Relaxed structures from a DFT study of interstitial Zn in ZrSiO4 (I41/amd)

They can include metastable forms and reference structures, such as a clean host or a free molecule. Learned potentials proposed many of the starting structures, and made any amorphous part.

A periodic cell (O64Si16ZnZr16, charge -3, net moment 1 μB), relaxed in DD-RSH-CAM with forces of up to 0.11 eV/Å left:
97
Lattice="6.6226 -6.6226 5.988 6.6226 6.6226 5.988 -6.6226 -6.6226 5.988" pbc="T T T"
Zn 1.704 0.298 1.558
O 1.171 -1.766 2.682
O -1.228 -1.654 2.684
Zr 3.36 1.69 3.662
Si -0.011 -1.701 3.759
O 3.252 -2.796 4.126
O 3.331 -0.39 4.145
O -0.007 -0.486 4.819
O 0.003 -2.893 4.853
Si 3.301 -1.613 5.216
Zr 0.117 -5.002 5.295
O 4.508 -4.605 5.385
O -4.386 -4.87 5.604
O -2.029 -4.945 5.563
O 2.094 1.65 5.646
O 2.259 -5.045 5.68
O 4.529 1.623 5.762
O 2.101 -1.661 6.31
O 4.514 -1.634 6.291
Si 3.625 -5.061 6.733
Zr 6.629 -1.655 6.728
Si -3.105 -4.993 6.818
Zr -0.007 -1.691 6.752
Si 3.273 1.632 6.752
Zr 6.563 4.944 6.752
O 0.186 -6.214 7.108
O 5.344 -5.76 7.069
O -0.108 -3.801 7.171
O 6.636 -3.711 7.165
O 6.666 0.428 7.182
O 6.647 2.853 7.17
O 3.139 -6.218 7.848
O 3.423 -3.805 7.796
O -3.273 -3.647 7.779
O 3.262 0.409 7.814
O 3.271 2.85 7.825
O -1.989 -5.716 7.901
Zr -3.22 -8.341 8.23
Zr 3.296 -8.273 8.243
Si -0.326 -5.059 8.231
Si 6.387 -5.012 8.162
Zr 3.315 -1.684 8.217
Si 6.635 1.641 8.246
O -1.111 -8.291 8.635
O 5.41 -1.661 8.643
O 1.266 -8.305 8.682
O 1.209 -1.663 8.674
O -1.199 -1.633 8.687
O 7.828 -1.647 8.654
O 1.046 -5.051 9.284
O 7.672 -4.931 9.322
O 5.414 1.646 9.273
O 7.831 1.649 9.342
O 5.317 -4.933 9.407
O -1.188 -4.572 9.594
Si 0.054 -8.272 9.736
Zr 3.175 -4.997 9.673
Si 6.617 -1.663 9.719
Zr 9.941 1.699 9.723
Si 0.009 -1.619 9.763
Zr 3.329 1.659 9.77
O 3.354 -9.456 10.14
O 3.277 -2.887 10.127
O 9.879 -2.853 10.147
O 3.325 -0.481 10.137
O 3.305 -7.06 10.174
O 9.967 -0.441 10.169
O 0.053 -9.469 10.81
O -0.019 -7.065 10.805
O 6.607 -2.848 10.809
O -0.032 -0.399 10.845
O 6.629 -0.449 10.778
O 0.058 -2.785 10.876
Si 3.322 -8.274 11.235
Zr 6.596 -4.971 11.188
Zr -0.018 -4.927 11.237
Si 3.306 -1.684 11.21
Si 9.907 -1.661 11.223
Zr -0.021 -11.552 11.252
O 2.088 -4.985 11.615
O 4.51 -4.988 11.685
O 2.102 -8.264 12.291
O 4.53 -8.257 12.307
O 2.086 -1.682 12.262
O 4.531 -1.678 12.269
O 8.703 -1.684 12.288
O 11.105 -1.7 12.304
Si 3.285 -5.004 12.711
Zr 6.643 -1.644 12.712
O 6.656 -6.213 13.133
O 6.656 -3.772 13.125
O 3.27 -6.217 13.776
O 3.234 -3.815 13.787
Zr 3.307 -8.271 14.235
Si 6.649 -4.988 14.192
O 5.411 -4.992 15.207
O 7.828 -4.981 15.297

A periodic cell (O64Si16ZnZr16, charge -4), relaxed in DD-RSH-CAM with forces of up to 0.12 eV/Å left:
97
Lattice="6.6226 -6.6226 5.988 6.6226 6.6226 5.988 -6.6226 -6.6226 5.988" pbc="T T T"
Zn 1.651 0.332 1.527
O -1.201 -1.644 2.693
O 1.184 -2.127 2.774
Zr 3.35 1.698 3.671
Si 0.005 -1.771 3.777
O 3.299 -2.795 4.119
O 3.3 -0.397 4.133
O 0.054 -0.515 4.795
O -0.068 -2.915 4.919
Si 3.304 -1.616 5.211
Zr 0.108 -5.013 5.313
O 4.525 -4.615 5.365
O -4.347 -4.725 5.523
O -2.027 -4.976 5.571
O 2.088 1.653 5.648
O 2.269 -5.038 5.691
O 4.515 1.618 5.74
O 2.102 -1.684 6.301
O 4.508 -1.607 6.292
Si 3.65 -5.055 6.721
Zr 6.633 -1.633 6.717
Si 3.272 1.635 6.746
Si -3.15 -4.985 6.796
Zr -0.009 -1.695 6.764
Zr 6.622 4.904 6.816
O 0.16 -6.221 7.124
O 5.343 -5.72 7.078
O -0.114 -3.807 7.195
O 6.546 -3.604 7.23
O 6.667 0.422 7.182
O 6.646 2.813 7.154
O 3.146 -6.21 7.846
O 3.435 -3.803 7.788
O -3.272 -3.632 7.775
O 3.259 0.41 7.803
O 3.279 2.853 7.815
O -2.03 -5.704 7.923
Si 6.425 -4.986 8.141
Zr -3.344 -8.324 8.223
Zr 3.302 -8.259 8.241
Si -0.349 -5.063 8.241
Zr 3.323 -1.679 8.217
Si 6.646 1.628 8.256
O -1.172 -8.3 8.634
O 1.235 -8.308 8.675
O 1.216 -1.653 8.674
O -1.188 -1.61 8.704
O 5.4 -1.607 8.664
O 7.837 -1.629 8.666
O 1.042 -5.05 9.279
O 7.711 -4.905 9.32
O 5.421 1.649 9.276
O 5.356 -4.945 9.407
O 7.835 1.615 9.355
O -1.192 -4.565 9.603
Si 0.012 -8.278 9.726
Zr 3.189 -4.993 9.662
Si 6.619 -1.655 9.721
Zr 9.958 1.701 9.716
Si 0.026 -1.597 9.784
Zr 3.323 1.68 9.758
O 3.397 -9.422 10.11
O 3.321 -2.891 10.098
O 3.299 -0.479 10.148
O 3.303 -7.043 10.172
O 9.894 -2.85 10.16
O 9.971 -0.444 10.168
O 0.038 -9.457 10.817
O -0.047 -7.051 10.779
O 6.605 -2.852 10.798
O 6.633 -0.456 10.797
O 0.073 -2.784 10.869
O 0.017 -0.383 10.865
Si 3.33 -8.262 11.229
Zr 6.605 -4.983 11.175
Zr -0.009 -4.917 11.23
Si 3.322 -1.704 11.2
Si 9.92 -1.654 11.235
Zr 0.038 -11.546 11.376
O 2.094 -4.971 11.601
O 4.514 -4.984 11.677
O 2.116 -1.814 12.244
O 2.104 -8.263 12.273
O 4.533 -8.232 12.307
O 4.533 -1.67 12.27
O 8.704 -1.679 12.29
O 11.109 -1.676 12.325
Si 3.287 -4.992 12.702
Zr 6.625 -1.658 12.718
O 6.667 -6.214 13.107
O 6.656 -3.777 13.11
O 3.242 -6.212 13.756
O 3.233 -3.794 13.774
Zr 3.311 -8.261 14.234
Si 6.631 -4.995 14.185
O 5.344 -5.017 15.113
O 7.817 -4.981 15.274

A periodic cell (O64Si16ZnZr16, charge -4), relaxed in DD-RSH-CAM with forces of up to 0.12 eV/Å left:
97
Lattice="6.6226 -6.6226 5.988 6.6226 6.6226 5.988 -6.6226 -6.6226 5.988" pbc="T T T"
O 1.168 -1.849 2.73
O -1.241 -1.653 2.708
Zr 3.361 1.694 3.674
Si -0.02 -1.721 3.776
O 3.277 -2.796 4.12
O 3.318 -0.385 4.142
O -0.003 -0.494 4.825
O -0.032 -2.901 4.885
Si 3.3 -1.613 5.205
Zr 0.129 -5.007 5.307
O 4.526 -4.635 5.364
O -2.014 -4.968 5.566
O -4.358 -4.831 5.584
O 2.097 1.656 5.644
O 2.269 -5.038 5.69
O 4.527 1.621 5.755
O 2.098 -1.673 6.297
O 4.505 -1.613 6.29
Si 3.649 -5.062 6.725
Zr 6.629 -1.636 6.72
Si 3.274 1.637 6.748
Si -3.096 -5.013 6.815
Zr -0.011 -1.689 6.76
Zr 6.562 4.913 6.773
O 0.193 -6.214 7.115
O 5.339 -5.727 7.096
O -0.104 -3.801 7.185
O 6.568 -3.625 7.229
O 6.668 0.411 7.189
O 6.676 2.808 7.167
Zn -4.955 -6.315 7.468
O 3.138 -6.213 7.849
O 3.435 -3.803 7.786
O -3.271 -3.663 7.784
O 3.253 0.413 7.808
O 3.27 2.852 7.819
O -1.977 -5.711 7.916
Zr -3.266 -8.342 8.21
Zr 3.297 -8.267 8.241
Si -0.328 -5.06 8.237
Si 6.414 -4.985 8.161
Zr 3.32 -1.685 8.212
Si 6.641 1.624 8.255
O -1.124 -8.292 8.634
O 1.262 -8.307 8.691
O 1.212 -1.654 8.667
O -1.193 -1.62 8.694
O 5.4 -1.621 8.658
O 7.831 -1.638 8.661
O 1.051 -5.047 9.277
O 7.693 -4.934 9.329
O 5.407 1.64 9.266
O 5.341 -4.934 9.416
O 7.827 1.634 9.36
O -1.183 -4.561 9.604
Si 0.039 -8.276 9.738
Zr 3.185 -5 9.666
Si 6.616 -1.656 9.72
Zr 9.956 1.7 9.708
Si 0.02 -1.602 9.773
Zr 3.322 1.666 9.768
O 3.362 -9.455 10.137
O 3.303 -2.891 10.102
O 3.314 -0.48 10.135
O 3.301 -7.059 10.179
O 9.879 -2.851 10.151
O 9.948 -0.445 10.158
O 0.047 -9.456 10.828
O -0.028 -7.047 10.787
O 6.61 -2.85 10.796
O -0.006 -0.381 10.842
O 6.635 -0.449 10.786
O 0.082 -2.786 10.86
Si 3.322 -8.277 11.234
Zr 6.601 -4.974 11.19
Zr -0.007 -4.912 11.241
Si 3.322 -1.696 11.197
Si 9.893 -1.653 11.223
Zr 0.033 -11.553 11.376
O 2.097 -4.987 11.593
O 4.516 -4.989 11.695
O 2.101 -8.278 12.285
O 4.528 -8.256 12.31
O 2.13 -1.737 12.253
O 4.552 -1.68 12.252
O 8.681 -1.68 12.279
O 11.069 -1.671 12.315
Si 3.28 -5.01 12.706
Zr 6.632 -1.651 12.72
O 6.684 -6.21 13.121
O 6.671 -3.772 13.114
O 3.23 -6.236 13.75
O 3.197 -3.823 13.778
Zr 3.305 -8.273 14.23
Si 6.632 -4.986 14.192
O 5.324 -5.01 15.086
O 7.809 -4.968 15.296

A periodic cell (O64Si16ZnZr16, charge -4, net moment 2 μB), relaxed in DD-RSH-CAM with forces of up to 0.14 eV/Å left:
97
Lattice="6.6226 -6.6226 5.988 6.6226 6.6226 5.988 -6.6226 -6.6226 5.988" pbc="T T T"
Zn 1.656 0.28 1.497
O -1.253 -1.676 2.72
O 1.165 -1.722 2.695
Zr 3.344 1.699 3.692
Si -0.018 -1.696 3.765
O 3.236 -2.787 4.115
O 3.327 -0.377 4.15
O -0.011 -0.486 4.832
O 0.01 -2.893 4.859
Si 3.295 -1.609 5.207
Zr 0.118 -5.003 5.302
O 4.495 -4.566 5.361
O -2.04 -4.96 5.571
O -4.406 -4.872 5.601
O 2.263 -5.048 5.686
O 2.099 1.648 5.672
O 4.529 1.629 5.763
O 2.098 -1.656 6.304
O 4.509 -1.63 6.283
Si 3.642 -5.055 6.728
Zr 6.629 -1.661 6.725
Si -3.113 -5.03 6.832
Zr -0.008 -1.687 6.754
Si 3.284 1.636 6.765
Zr 6.548 4.905 6.755
O 5.296 -5.711 7.046
O 0.184 -6.207 7.111
O -0.111 -3.798 7.178
O 6.607 -3.67 7.181
O 6.661 0.388 7.2
O 6.692 2.787 7.168
O 3.423 -3.798 7.79
O -3.296 -3.67 7.785
O 3.276 0.409 7.819
O 3.275 2.851 7.834
O 3.128 -6.207 7.857
O -1.983 -5.709 7.921
Si 6.424 -5.029 8.135
Zr -3.238 -8.34 8.209
Zr 3.302 -8.265 8.236
Si -0.33 -5.054 8.24
Zr 3.32 -1.688 8.213
Si 6.64 1.61 8.255
O -1.108 -8.285 8.636
O 5.406 -1.651 8.648
O 1.271 -8.302 8.686
O 1.213 -1.657 8.664
O 7.832 -1.653 8.663
O -1.196 -1.63 8.685
O 1.049 -5.048 9.283
O 5.418 1.639 9.284
O 5.352 -4.961 9.397
O 7.717 -4.869 9.368
O 7.834 1.629 9.354
O -1.184 -4.566 9.607
Si 0.054 -8.267 9.734
Zr 3.194 -5.002 9.664
Si 6.615 -1.66 9.72
Zr 9.941 1.705 9.714
Si 0.017 -1.609 9.761
Zr 3.322 1.659 9.78
O 3.342 -9.465 10.146
O 3.302 -2.892 10.109
O 3.323 -0.487 10.136
O 3.307 -7.064 10.183
O 9.884 -2.844 10.153
O 9.949 -0.436 10.154
O 0.051 -9.466 10.803
O -0.014 -7.058 10.803
O 6.592 -2.841 10.81
O -0.014 -0.376 10.818
O 6.627 -0.441 10.772
O 0.076 -2.787 10.853
Si 3.32 -8.283 11.236
Zr 6.612 -4.962 11.177
Zr -0.007 -4.917 11.241
Si 3.329 -1.697 11.204
Si 9.88 -1.645 11.222
Zr -0.033 -11.546 11.275
O 2.101 -4.995 11.602
O 4.516 -4.984 11.672
O 4.565 -1.676 12.248
O 2.103 -8.275 12.293
O 4.528 -8.274 12.308
O 2.145 -1.723 12.272
O 8.663 -1.681 12.269
O 11.042 -1.663 12.32
Si 3.294 -5.013 12.702
Zr 6.632 -1.642 12.717
O 6.659 -6.214 13.138
O 6.66 -3.771 13.123
O 3.274 -6.235 13.756
O 3.242 -3.835 13.788
Zr 3.305 -8.284 14.233
Si 6.65 -4.986 14.191
O 5.406 -4.992 15.193
O 7.836 -4.973 15.285

A periodic cell (O64Si16ZnZr16, charge -4), relaxed in HSE06:
97
Lattice="6.6226 -6.6226 5.988 6.6226 6.6226 5.988 -6.6226 -6.6226 5.988" pbc="T T T"
Zn 1.656 0.347 1.53
O -1.216 -1.643 2.698
O 1.191 -2.071 2.766
Zr 3.328 1.705 3.654
Si -0.001 -1.759 3.78
O 3.292 -2.796 4.107
O 3.282 -0.384 4.119
O 0.045 -0.503 4.807
O -0.069 -2.92 4.913
Si 3.295 -1.611 5.199
Zr 0.12 -5.011 5.314
O 4.535 -4.591 5.373
O -2.022 -4.994 5.577
O -4.356 -4.773 5.552
O 2.093 1.651 5.637
O 2.261 -5.038 5.688
O 4.537 1.61 5.752
O 2.091 -1.689 6.298
O 4.507 -1.595 6.282
Si 3.651 -5.067 6.714
Zr 6.623 -1.628 6.718
Si 3.276 1.633 6.743
Si -3.142 -5.01 6.814
Zr -0.01 -1.699 6.768
Zr 6.615 4.945 6.812
O 0.182 -6.227 7.127
O 5.362 -5.786 7.058
O -0.113 -3.806 7.193
O 6.508 -3.598 7.24
O 6.673 0.427 7.176
O 6.652 2.84 7.158
O 3.138 -6.22 7.843
O 3.442 -3.805 7.784
O -3.237 -3.631 7.766
O 3.249 0.405 7.809
O 3.271 2.857 7.816
O -2.027 -5.764 7.934
Si 6.444 -5.006 8.137
Zr -3.335 -8.299 8.202
Zr 3.3 -8.272 8.237
Si -0.34 -5.068 8.248
Zr 3.322 -1.69 8.207
Si 6.645 1.643 8.251
O -1.178 -8.323 8.632
O 1.24 -8.308 8.675
O 1.223 -1.667 8.674
O -1.193 -1.597 8.704
O 5.389 -1.589 8.658
O 7.839 -1.627 8.663
O 1.051 -5.048 9.283
O 7.721 -4.889 9.338
O 5.406 1.652 9.268
O 5.356 -4.981 9.402
O 7.839 1.625 9.356
O -1.201 -4.533 9.589
Si 0.01 -8.28 9.728
Zr 3.195 -4.998 9.658
Si 6.613 -1.653 9.719
Zr 9.959 1.712 9.711
Si 0.026 -1.594 9.785
Zr 3.326 1.666 9.757
O 3.384 -9.448 10.126
O 3.34 -2.903 10.09
O 3.29 -0.479 10.145
O 3.305 -7.049 10.167
O 9.877 -2.849 10.15
O 9.978 -0.427 10.174
O 0.051 -9.461 10.826
O -0.058 -7.038 10.77
O 6.588 -2.858 10.796
O 6.629 -0.447 10.798
O 0.069 -2.782 10.875
O 0.027 -0.369 10.866
Si 3.327 -8.269 11.233
Zr 6.607 -4.982 11.185
Zr -0.017 -4.902 11.234
Si 3.318 -1.712 11.196
Si 9.918 -1.653 11.232
Zr 0.052 -11.542 11.393
O 2.092 -4.976 11.594
O 4.527 -4.98 11.685
O 2.108 -1.845 12.237
O 2.096 -8.262 12.282
O 4.539 -8.226 12.312
O 4.535 -1.661 12.273
O 8.695 -1.679 12.289
O 11.111 -1.692 12.323
Si 3.284 -4.984 12.703
Zr 6.629 -1.661 12.719
O 6.684 -6.22 13.117
O 6.675 -3.771 13.112
O 3.234 -6.211 13.76
O 3.229 -3.775 13.773
Zr 3.312 -8.259 14.238
Si 6.637 -4.992 14.195
O 5.325 -5.01 15.096
O 7.819 -4.976 15.3

A periodic cell (O64Si16ZnZr16, charge +2), relaxed in HSE06:
97
Lattice="6.6226 -6.6226 5.988 6.6226 6.6226 5.988 -6.6226 -6.6226 5.988" pbc="T T T"
O -1.255 -1.737 2.639
O 1.178 -1.848 2.697
Zn 1.527 0.001 2.986
Si -0.111 -1.786 3.757
Zr 3.442 1.808 3.8
O 3.363 -2.866 4.146
O 3.198 -0.421 4.138
O 0.072 -0.425 4.649
O -0.104 -2.906 4.888
Si 3.282 -1.655 5.232
Zr -0.018 -4.997 5.257
O 2.098 1.68 5.626
O -2.117 -5.023 5.684
O 2.089 -4.952 5.658
O 4.53 -5.004 5.665
O -4.563 -4.938 5.678
O 4.528 1.68 5.671
O 2.06 -1.684 6.297
O 4.505 -1.598 6.289
Si -3.34 -4.967 6.742
Si 3.305 -4.964 6.736
Zr 6.604 -1.625 6.717
Si 3.287 1.66 6.74
Zr 6.582 4.911 6.701
Zr -0.011 -1.676 6.777
O 6.518 -3.716 7.087
O 6.61 2.858 7.144
O 0.004 -6.19 7.161
O -0.012 -3.753 7.183
O 6.624 0.442 7.161
O 6.695 -6.197 7.325
O -3.423 -6.202 7.834
O 3.303 -6.176 7.819
O -3.26 -3.757 7.828
O 3.311 -3.74 7.802
O 3.285 0.44 7.806
O 3.285 2.876 7.811
Zr -3.179 -8.431 8.175
Zr 3.284 -8.278 8.237
Si 0.017 -4.975 8.235
Si 6.511 -4.835 8.217
Zr 3.299 -1.653 8.233
Si 6.61 1.653 8.243
O -1.2 -8.252 8.642
O 1.215 -8.277 8.641
O 5.392 -1.652 8.647
O 7.826 -1.683 8.645
O -1.227 -1.632 8.664
O 1.199 -1.642 8.657
O -1.2 -4.993 9.32
O 1.214 -4.968 9.321
O 5.367 -4.885 9.336
O 7.8 -4.775 9.277
O 5.392 1.653 9.316
O 7.826 1.683 9.317
Si 0.018 -8.27 9.727
Zr 3.283 -4.966 9.724
Si 6.61 -1.653 9.719
Si -0.01 -1.64 9.74
Zr 9.918 1.638 9.748
Zr 3.299 1.652 9.73
O 3.303 -7.069 10.143
O 9.904 -0.417 10.144
O 3.311 -9.505 10.16
O 3.285 -2.876 10.152
O 9.956 -2.824 10.161
O 3.285 -0.44 10.157
O -0.011 -9.492 10.779
O 0.004 -7.055 10.802
O -0.023 -2.873 10.805
O 6.611 -2.858 10.818
O -0.001 -0.442 10.847
O 6.624 -0.441 10.801
Zr -0.011 -11.569 11.185
Si 3.305 -8.281 11.226
Zr 0.025 -4.976 11.244
Si 3.287 -1.66 11.222
Si 9.928 -1.605 11.236
Zr 6.583 -4.912 11.26
O 2.089 -4.978 11.651
O 4.522 -5.003 11.65
O 2.089 -8.293 12.305
O 4.53 -8.241 12.297
O 2.097 -1.68 12.338
O 4.528 -1.681 12.291
O 8.712 -1.644 12.299
O 11.145 -1.62 12.299
Si 3.306 -5.018 12.714
Zr 6.648 -1.646 12.705
O 6.622 -6.18 13.103
O 6.6 -3.75 13.145
O 3.282 -6.205 13.806
O 3.333 -3.799 13.789
Zr 3.295 -8.261 14.204
Si 6.612 -4.982 14.21
O 5.396 -4.99 15.287
O 7.822 -4.98 15.292

A periodic cell (O64Si16ZnZr16, charge +2), relaxed in DD-RSH-CAM with forces of up to 0.22 eV/Å left:
97
Lattice="6.6226 -6.6226 5.988 6.6226 6.6226 5.988 -6.6226 -6.6226 5.988" pbc="T T T"
O -1.253 -1.744 2.643
O 1.165 -1.838 2.691
Zn 1.528 0.001 2.987
Si -0.109 -1.784 3.754
Zr 3.448 1.818 3.808
O 3.354 -2.858 4.146
O 3.191 -0.429 4.136
O 0.073 -0.431 4.64
O -0.096 -2.899 4.882
Si 3.279 -1.652 5.23
Zr -0.021 -4.996 5.251
O 2.105 1.683 5.629
O -2.126 -5.02 5.687
O 2.098 -4.957 5.657
O 4.521 -4.999 5.665
O -4.556 -4.943 5.678
O 4.523 1.682 5.67
O 2.066 -1.68 6.297
O 4.497 -1.602 6.287
Si -3.343 -4.969 6.744
Si 3.304 -4.964 6.738
Zr 6.604 -1.624 6.718
Si 3.289 1.662 6.739
Zr 6.58 4.906 6.705
Zr -0.012 -1.677 6.775
O 6.526 -3.723 7.091
O 6.613 2.849 7.146
O 0 -6.181 7.161
O -0.008 -3.762 7.182
O 6.621 0.448 7.16
O 6.696 -6.189 7.332
O -3.43 -6.193 7.837
O 3.305 -6.169 7.818
O -3.268 -3.765 7.83
O 3.306 -3.747 7.802
O 3.287 0.45 7.805
O 3.286 2.867 7.812
Zr -3.173 -8.443 8.169
Zr 3.284 -8.281 8.246
Si 0.017 -4.974 8.236
Si 6.513 -4.836 8.22
Zr 3.303 -1.652 8.229
Si 6.611 1.65 8.243
O -1.195 -8.261 8.643
O 1.207 -8.275 8.64
O 5.401 -1.652 8.647
O 7.819 -1.676 8.647
O -1.218 -1.638 8.663
O 1.19 -1.643 8.659
O -1.193 -4.983 9.32
O 1.206 -4.968 9.322
O 5.369 -4.877 9.33
O 7.787 -4.784 9.283
O 5.4 1.652 9.314
O 7.82 1.675 9.316
Si 0.017 -8.271 9.724
Zr 3.285 -4.967 9.724
Si -0.011 -1.64 9.742
Si 6.611 -1.65 9.719
Zr 9.916 1.637 9.745
Zr 3.303 1.656 9.732
O 3.305 -7.075 10.144
O 3.285 -2.868 10.148
O 9.911 -0.423 10.148
O 3.307 -9.499 10.162
O 9.956 -2.816 10.161
O 3.286 -0.448 10.156
O -0.008 -9.483 10.78
O 0 -7.064 10.799
O -0.02 -2.864 10.807
O 6.613 -2.849 10.817
O -0.003 -0.448 10.847
O 6.621 -0.449 10.804
Zr -0.01 -11.564 11.18
Si 3.304 -8.281 11.224
Zr 0.029 -4.98 11.249
Si 3.289 -1.662 11.22
Si 9.93 -1.605 11.236
Zr 6.579 -4.91 11.26
O 2.097 -4.981 11.651
O 4.515 -4.999 11.651
O 2.098 -8.289 12.305
O 4.521 -8.247 12.297
O 2.107 -1.682 12.333
O 4.521 -1.681 12.29
O 8.721 -1.641 12.3
O 11.137 -1.623 12.301
Si 3.307 -5.018 12.713
Zr 6.65 -1.647 12.706
O 6.62 -6.174 13.106
O 6.603 -3.759 13.143
O 3.288 -6.2 13.802
O 3.333 -3.806 13.787
Zr 3.292 -8.257 14.201
Si 6.611 -4.981 14.21
O 5.404 -4.985 15.288
O 7.815 -4.98 15.291

A periodic cell (O64Si16ZnZr16, charge +1, atomic moments summing to 0.8 μB), relaxed in r2SCAN:
97
Lattice="6.6226 -6.6226 5.988 6.6226 6.6226 5.988 -6.6226 -6.6226 5.988" pbc="T T T"
O -1.228 -1.719 2.696
O 1.252 -1.618 2.662
Si 0.023 -1.647 3.735
Zr 3.311 1.671 3.772
O 3.329 -0.44 4.135
O 3.323 -2.881 4.173
O 0.05 -2.868 4.808
O -0.008 -0.418 4.799
Zr 0.028 -4.958 5.228
Si 3.316 -1.639 5.234
O -2.056 -4.887 5.619
O 4.494 -4.946 5.636
O 2.094 1.645 5.648
O 2.083 -4.984 5.665
O 4.528 1.652 5.666
O -4.523 -4.959 5.753
O 2.096 -1.634 6.302
O 4.536 -1.642 6.301
Si 3.294 -4.968 6.739
Si -3.19 -4.847 6.733
Zr 0.007 -1.648 6.734
Zr 6.63 -1.634 6.734
Si 3.305 1.652 6.734
Zr 6.481 4.826 6.729
Zn -4.976 -6.619 6.786
O 6.591 -3.694 7.149
O 6.674 2.791 7.143
O -0.016 -6.173 7.155
O 6.4 -6.093 7.189
O -0.006 -3.734 7.164
O 6.631 0.399 7.163
O -3.283 -6.174 7.725
O 3.313 -6.178 7.818
O -3.235 -3.712 7.846
O 3.302 -3.74 7.787
O 3.304 0.439 7.817
O 3.297 2.874 7.802
Zr 3.306 -8.276 8.235
Si -0.011 -4.957 8.231
Zr 3.318 -1.663 8.218
Si 6.632 1.609 8.233
Zr -3.235 -8.387 8.271
Si 6.545 -4.869 8.257
O -1.2 -8.274 8.67
O 1.235 -8.256 8.658
O 1.235 -1.652 8.668
O 7.85 -1.655 8.658
O -1.214 -1.611 8.657
O 5.403 -1.64 8.661
O 7.842 -4.972 9.236
O -1.241 -4.989 9.294
O 1.208 -4.956 9.304
O 5.404 1.646 9.287
O 7.845 1.632 9.309
O 5.379 -4.877 9.36
Si 0.027 -8.254 9.729
Zr 3.294 -4.98 9.729
Si 0.006 -1.63 9.731
Si 6.628 -1.649 9.728
Zr 9.912 1.634 9.73
Zr 3.326 1.654 9.696
O 3.381 -2.895 10.102
O 9.914 -0.432 10.147
O 3.283 -9.519 10.164
O 3.328 -7.07 10.152
O 9.914 -2.874 10.167
O 3.316 -0.433 10.212
O 0.009 -9.482 10.786
O 0.017 -7.044 10.799
O -0.055 -2.884 10.768
O 6.646 -2.873 10.797
O 0.021 -0.407 10.808
O 6.616 -0.426 10.797
Zr -0.103 -11.522 11.187
Si 3.32 -8.288 11.225
Zr 0.001 -4.972 11.221
Zr 6.614 -4.958 11.24
Si 3.401 -1.723 11.201
Si 9.883 -1.646 11.222
O 2.099 -4.971 11.638
O 4.536 -4.971 11.672
O 2.103 -8.288 12.301
O 4.544 -8.288 12.291
O 2.181 -1.85 12.275
O 4.582 -1.693 12.306
O 8.674 -1.638 12.292
O 11.065 -1.614 12.312
Si 3.308 -4.985 12.718
Zr 6.643 -1.646 12.722
O 6.639 -6.18 13.153
O 6.641 -3.742 13.156
O 3.298 -6.195 13.793
O 3.323 -3.785 13.82
Zr 3.319 -8.251 14.227
Si 6.638 -4.962 14.223
O 5.397 -4.952 15.283
O 7.838 -4.957 15.323

A periodic cell (O64Si16ZnZr16, charge -1, atomic moments summing to 0.8 μB), relaxed in r2SCAN:
97
Lattice="6.6226 -6.6226 5.988 6.6226 6.6226 5.988 -6.6226 -6.6226 5.988" pbc="T T T"
Zn 1.429 -0.221 2.615
O -1.303 -1.659 2.72
Si 0.074 -1.784 3.641
Zr 3.367 1.701 3.772
O 3.323 -2.869 4.216
O 3.345 -0.402 4.195
O -0.039 -0.467 4.823
O 0.003 -2.848 4.919
Zr 0.01 -4.955 5.253
Si 3.331 -1.621 5.265
O 4.457 1.579 5.615
O 2.093 -4.953 5.719
O -4.54 -4.909 5.689
O -2.092 -4.945 5.679
O 4.527 -4.934 5.689
O 2.053 1.665 5.67
O 2.11 -1.613 6.332
O 4.547 -1.598 6.342
Si -3.31 -4.925 6.741
Zr -0.009 -1.633 6.717
Si 3.284 1.668 6.739
Si 3.319 -4.931 6.771
Zr 6.631 -1.476 6.799
Zr 6.545 4.871 6.784
O 6.159 2.833 6.916
O -0.008 -6.164 7.178
O 6.57 -6.038 7.163
O 0.008 -3.718 7.199
O 6.573 -3.588 7.18
O 6.734 0.602 7.239
O -3.339 -6.152 7.814
O 3.32 -6.143 7.848
O -3.294 -3.724 7.832
O 3.317 -3.703 7.832
O 3.324 0.472 7.837
O 3.29 2.903 7.789
Zr -3.204 -8.444 8.247
Si 0.009 -4.945 8.242
Si 6.513 -4.792 8.22
Zr 3.311 -8.244 8.255
Zr 3.299 -1.616 8.261
Si 6.717 1.998 8.277
O 7.423 3.668 8.562
O -1.163 -8.19 8.677
O 1.241 -8.236 8.681
O -1.224 -1.619 8.674
O 1.223 -1.571 8.657
O 5.391 -1.574 8.7
O 7.842 -1.625 8.711
O -1.22 -4.953 9.307
O 1.225 -4.963 9.307
O 5.362 -4.868 9.338
O 7.809 -4.942 9.256
O 5.445 1.816 9.337
O 7.861 1.465 9.403
Si 0.007 -1.596 9.737
Zr 3.352 1.698 9.733
Si 0.034 -8.236 9.762
Zr 3.274 -4.935 9.762
Si 6.611 -1.631 9.77
Zr 9.905 1.63 9.772
O 3.278 -9.476 10.173
O 3.276 -7.023 10.199
O 9.93 -2.867 10.197
O 3.265 -2.837 10.178
O 3.285 -0.394 10.208
O 9.942 -0.432 10.173
O 0.038 -2.86 10.74
O 0.001 -9.461 10.805
O 0.02 -7.021 10.846
O 6.622 -2.887 10.803
O 0 -0.399 10.831
O 6.571 -0.443 10.868
Zr -0.004 -11.536 11.224
Si 3.295 -8.26 11.248
Zr -0.037 -4.939 11.242
Zr 6.585 -4.996 11.26
Si 3.264 -1.628 11.268
Si 9.908 -1.632 11.251
O 4.51 -4.985 11.666
O 2.074 -4.912 11.682
O 2.077 -8.268 12.326
O 4.511 -8.282 12.319
O 4.519 -1.684 12.301
O 8.68 -1.628 12.303
O 11.112 -1.584 12.319
O 2.061 -1.66 12.37
Si 3.298 -5.027 12.738
Zr 6.615 -1.637 12.746
O 6.605 -6.156 13.159
O 6.595 -3.725 13.172
O 3.308 -6.248 13.79
O 3.341 -3.863 13.848
Zr 3.315 -8.272 14.241
Si 6.621 -4.945 14.244
O 5.406 -4.964 15.319
O 7.856 -4.937 15.296
